crystal & space group & case & measured & method & remark & result \\
\hline
orthorhombic In$_4$AlP$_4$Sb & No. 44 & - & - & LDA & - & volume 25.4 Å³/atom \\
tetragonal CaLa$_2$AlO & No. 123 & - & - & SevenNet-0 (machine-learned potential) & - & shear modulus (Hill average) 25.81 GPa; Young's modulus (Hill average) 68.08 GPa; elastic constant C11 108.4 GPa; elastic constant C12 49.91 GPa; elastic constant C13 41.72 GPa; elastic constant C33 85.64 GPa \\
cubic NiCuTe & No. 216 & biaxial ε$_∥$ = -1%, (001) plane & - & r²SCAN & without LO-TO splitting & highest zone-center phonon 221 cm-1 \\
hexagonal magnesium cyanamide & No. 194 & under uniaxial strain of -3.6% in the [1-100] direction & - & r²SCAN & - & volume 10.6 Å³/atom \\
monoclinic YSeO$_3$F & No. 11 & under uniaxial strain of -1.5% in the [100] direction & - & LDA & - & calculated band gap 4.02 eV \\
tetragonal beryllium acetylide & No. 136 & - & - & rVV10 & without LO-TO splitting & highest zone-center phonon 1932 cm-1 \\
orthorhombic Mg$_7$S$_3$Te$_4$ & No. 44 & - & - & GGA-PBEsol & - & formation energy -1.04 eV/atom \\
Sc5YO9 & P31m & - & - & r²SCAN+D3(BJ) & - & formation energy -3.81 eV/atom \\
orthorhombic NbV$_3$Ni$_2$ & No. 42 & - & - & HSE & without LO-TO splitting & highest zone-center phonon 375 cm-1 \\
monoclinic BaSr$_4$N$_2$S$_2$ & No. 12 & - & - & SevenNet-0+D3(BJ) (machine-learned potential) & - & volume 25.8 Å³/atom \\
tetragonal BaFCl & No. 129 & with the lattice vectors of EuFCl & - & PET-OMat-S (machine-learned potential) & - & lowest optical phonon at the zone centre (negative if imaginary) 83.66 cm⁻¹ \\
triclinic AgGaCl$_3$Br & No. 1 & - & - & HISS & - & lowest optical phonon at the zone centre (negative if imaginary) 23.93 cm⁻¹ \\
monoclinic KNaYScS$_4$ & No. 10 & - & - & SOGGA & doubtful: it includes the strain energy of another functional's geometry & formation energy -1.76 eV/atom \\
cubic La$_6$Al$_2$O & No. 225 & under uniaxial strain of +0.75% in the [110] direction & - & r²SCAN & - & volume 28.9 Å³/atom \\
orthorhombic TiIr & No. 65 & biaxial ε$_∥$ = +1.5%, (001) plane & unstrained TiIr (P4/mmm): volume 14.74 Å³/atom (diffraction) & r²SCAN & - & volume 15.2 Å³/atom \\
tetragonal Hf$_2$ZnIn & No. 123 & - & - & r²SCAN & - & resistivity from phonons at 300 K (in the basal plane) 32.20 μΩ cm; resistivity from phonons at 300 K (along c) 103.6 μΩ cm; electron-phonon coupling constant λ 0.671; electrons' mean free path at 300 K 3.869 nm \\
monoclinic cadmium metatantalate & No. 12 & - & - & LDA & doubtful: it includes the strain energy of another functional's geometry & formation energy -2.75 eV/atom \\
GaAlB2As4 & Amm2 & - & - & optB86b-vdW & - & calculated band gap 0.59 eV \\
monoclinic TaWCN & No. 6 & - & - & MACE-MPA-0 (machine-learned potential) & without LO-TO splitting & highest zone-center phonon 536 cm-1 \\
Al4Si4Te3S & Pm & - & - & r²SCAN+rVV10 & - & electron effective mass 0.57 m_e \\
ScRhCu2 & I4/mmm & - & - & GGA-PBEsol & - & volume 13.7 Å³/atom \\
trigonal Ga$_3$Al$_2$BP$_6$ & No. 156 & with the lattice vectors of Ga$_3$Al$_2$BAs$_6$ & - & GW (G₀W₀@r²SCAN) & - & calculated band gap 1.31 eV \\
tetragonal Zr$_2$GeAsTe$_2$ & No. 115 & - & - & HSE06+D3(BJ) & without LO-TO splitting & highest zone-center phonon 267 cm-1 \\
hexagonal MoCu$_2$ & No. 191 & - & - & RPA@r²SCAN & - & formation energy 0.27 eV/atom \\